* hexagonal lanthana, uniaxially strained by -3% along [11-20]: DD-RSH-CAM calculated min. direct gap 6.643 eV [experimental value: La2O3 (C-form, Ia-3): optical gap 5.6 eV (film, onset of strong absorption, UV absorption edge)]
* GeSiC2 (P-4m2), biaxially strained by +2.4% in the (001) plane, cell otherwise fixed: PBE0 calculated min. direct gap 3.414 eV
* Sr5MgS6 (C2/m): HSE06 hybrid DFT calculated min. direct gap 4.024 eV
* Sc2Se2Te (Immm), +1.5% (100) biaxial strain: GW (G₀W₀@r2SCAN) calculated min. direct gap 2.478 eV
* arsenic(III) sulfide (C2/m), fixed As2Se3 cell: HSE12 calculated min. direct gap 1.599 eV [experimental value: unstrained As2S3 (phase not stated): smallest direct gap 2.9 eV (single crystal, optical absorption and reflectivity)]
* yttrium tantalate (C2/m): HSE06 hybrid DFT calculated min. direct gap 6.008 eV [experimental value: YTaO4 (C2/c): band gap 5.0 eV (transmittance)]
* yttrium niobate (P2/c): HISS calculated min. direct gap 6.297 eV [experimental value: YNbO4 (C2/c): optical gap 4.3 eV (luminescence excitation spectrum)]
* Hg6S3Se2Te (R3m): PBE0-1/3 (remark: doubtful: the k-mesh, or the interpolation on it, may be too coarse) calculated min. direct gap 0.314 eV